First-principles data

PBEsol run on tetragonal yttrium disilicide, -3% [100] uniaxial strain finished: calculated band gap Eg = 0.00 eV; vs expt.: unstrained YSi2 (phase not stated): band gap 0 eV (metallic, no gap)
r2SCAN run on Y2MoO6 (#121) finished: electron band mass = 2.88 m_0
HSE06 run on D022 NbPd3 (I4/mmm) finished: density of states within about 0.2 eV of the Fermi energy = 0.334 states/eV per atom, mean Fermi velocity ⟨vF⟩ = 5.930 10⁵ m/s
PET-MAD-S 1.6 (machine-learned potential) run on WMo3 (#71) finished: ΔEf = 0.00 eV/atom
LDA run on PbSi3CGe3 (#38), (010) biaxial strain, ε = +0.75% finished: density of states within about 0.2 eV of the Fermi energy = 0.271 states/eV per atom, strain-induced change in total energy = 0.497 meV per atom, mean in-plane normal stress in the tension-positive convention = 0.538 GPa
PBEsol run on ScO (P63/mmc) finished: electrical resistivity at 300 K = 20.3 micro-ohm cm
PBEsol run on Zr3NiPdCuAl3 (#174) finished: electrical resistivity at 300 K = 66.3 micro-ohm cm
r2SCAN run on InSbO3 (Pna21) finished: ΔEf = -1.51 eV/atom
LDA run on Ti6BAs2 (#189), in the Ti6BP2 lattice finished: calculated band gap Eg = 0.00 eV
vdW-DF2 run on Ca2HgI4 (#166) finished: cell volume per atom = 45.2 Å3/atom
LDA run on Mg4Se3Te (Cm), +0.5% uniaxial strain along [010] finished: cell volume per atom = 27.6 Å3/atom
PBEsol+DMFT run on ScV2Al4 (#139) finished: largest lasting magnetic moment of any d shell in the paramagnetic regime = 0.319 μB, highest instantaneous on-site magnetic moment of the d electrons = 1.952 μB, effective mass enhancement = 1.270
HSE06 run on Ba2ZrSnO6 (#225) finished: calculated minimum vertical band gap = 5.919 eV; vs expt.: BaZr0.5Sn0.5O3 (alloy, Pm-3m): band gap 4.2 eV (UV-vis diffuse reflectance at room temperature)
PBEsol+U run on MgNb2O6 (magnesium niobate) (#38), in the MgV2O6 lattice finished: calculated minimum vertical band gap = 3.255 eV; vs expt.: unstrained MgNb2O6 (Pbcn): optical gap 4.2 eV (single crystal, 15 K, optical absorption edge)
AM05 run on Hf6N2O (#162), external pressure of 2.5 GPa finished: density of states within about 0.2 eV of the Fermi energy = 0.662 states/eV per atom
PBEsol+D3(BJ) run on Na3Li3TePo2 (#44), +0.75% [001] uniaxial strain finished: cell volume per atom = 27.4 Å3/atom
r2SCAN run on Zr8Co2NiPd (#89) finished: ρ_calc = 7.494 g cm⁻³, mean distance to the closest neighbouring atom = 2.707 Å, lattice constant a = 6.444 Å, lattice constant c = 5.404 Å, average bond length from Ni to its 10 closest atoms = 2.709 Å, average bond length from Pd to its 10 closest atoms = 2.785 Å
PBEsol run on BaAuCuZn (R3m) finished: lowest optical phonon frequency at Γ (imaginary shown as negative) = 54.71 cm^-1, ρab (phonon-limited, 300 K) = 16.69 micro-ohm cm, c-axis ρe-ph at room temperature = 46.85 micro-ohm cm, electron-phonon mass enhancement parameter λ = 0.467, conduction-electron mean free path at room temperature = 6.670 nm
r2SCAN run on Ir4NbV3 (#139) finished: cell volume per atom = 14.2 Å3/atom
PBEsol run on MgPt2In (#139) finished: second-order elastic constant C13 = 135.0 GPa, second-order elastic constant C33 = 219.2 GPa, second-order elastic constant C44 = 78.23 GPa, νH = 0.325, aggregate compressional wave velocity VP = 4.226 km/s, transverse sound velocity vt of the polycrystalline aggregate = 2.154 km/s
HSE06+D3(BJ) run on ZrPt2S2Se4 (#12) finished: lowest optical phonon frequency at Γ (imaginary shown as negative) = -57.03 cm^-1
HSE06 run on Ba2TlSbO6 (I4/m) finished: lowest optical phonon frequency at Γ (imaginary shown as negative) = 29.02 cm^-1
PBEsol run on NaMg2AlS4 (#121) finished: second-order elastic constant C33 = 40.46 GPa, second-order elastic constant C44 = 26.53 GPa, νH = 0.360, aggregate compressional wave velocity VP = 5.527 km/s, transverse sound velocity vt of the polycrystalline aggregate = 2.582 km/s, θD from elastic constants = 306.7 K
LDA run on AgCu6Ge (#187) finished: density of states within about 0.2 eV of the Fermi energy = 0.304 states/eV per atom